Simulation summary

* Bi3AlGa2 in P3m1, #156: DFT (PBE) length of lattice vector a 4.554 Å, c lattice constant 11.13 Å
* FeAlP2S6, 2D sheet: RPBE (remark: doubtful: it includes the strain energy of another functional's geometry) formation energy -0.3 eV atom⁻¹
* perovskite KMgF3 in Pm-3m, neutral F vacancy, 40-atom cell: B3LYP calculated largest spacing between adjacent energy levels near the Fermi level 6.407 eV, calculated occupied-unoccupied gap 2.361 eV, net spin magnetic moment per cell 1 μB, highest spin magnetic moment among all atomic sites 0.042 μB
* GaInSSe in R3m, #160: DFT (LDA) directionally averaged hole effective mass (harmonic mean) 0.242 mₑ
* alpha-Ti2O3, (0001) face, 9.3 Å thin film: DFT (PBE) (remark: doubtful: it includes the strain energy of another functional's geometry) surface energy per unit area 1.6 J/m2
* InAl3Sb4 in Pm-3m, #221: PET-OMat-S (machine-learned potential) formation energy 0.1 eV atom⁻¹
* Ge2As2O in Cmc21, #36: hybrid DFT (HSE06) calculated Eg 1.1 eV
* PdFe in R-3m, #166: DFT (LDA) magnetic moment per atom 1.6 μB/atom; vs expt.: Fe0.5Pd0.5 (alloy, Fm-3m): saturation moment per atom 1.604 μB
* SiS2 in P42/nmc, #137, 2D sheet, 1-layer slab: rSCAN electron affinity (EA) 3.8 eV
* CdPb2S2Se in P-3m1, #164, V_S^× defect, vs. pure elements, 24 atoms/cell: MACE-MPA-0 (machine-learned potential) defect formation energy 1.6 eV
* PdK2Cl6 in Fm-3m, #225: DFT (LDA) calculated Eg (direct) 1.024 eV
* ZnMgO2 in P4/mmm, #123, (110) face, 8.5 Å thin film: PBE+D3 electron affinity (EA) 3.3 eV
* AuBr, Te substituting for Br in a sheet, 5.56% Te: DFT (PBEsol) (remark: doubtful: the cells may differ in a second way, such as a distortion that only some of them made, so their differences needn't come from the stated change) electron affinity (EA) 5.1 eV
* PbSn3O8 in Cmmm, (010) surface, 10.4 Å film: PBEsol0 calculated Eg (direct) 1.922 eV
* cubic double perovskite ReMgBa2O6, V_Ba^× defect, periodic cell with 30 atoms: WC (remark: doubtful) DOS within ~0.4 eV of EF 0.185 states/eV per atom
* PtS2 in Pa-3, #205: DFT (PBEsol) mean atomic volume 16 A^3/atom; vs expt.: PtS2 (P-3m1): volume 18.26 Å³/atom (diffraction)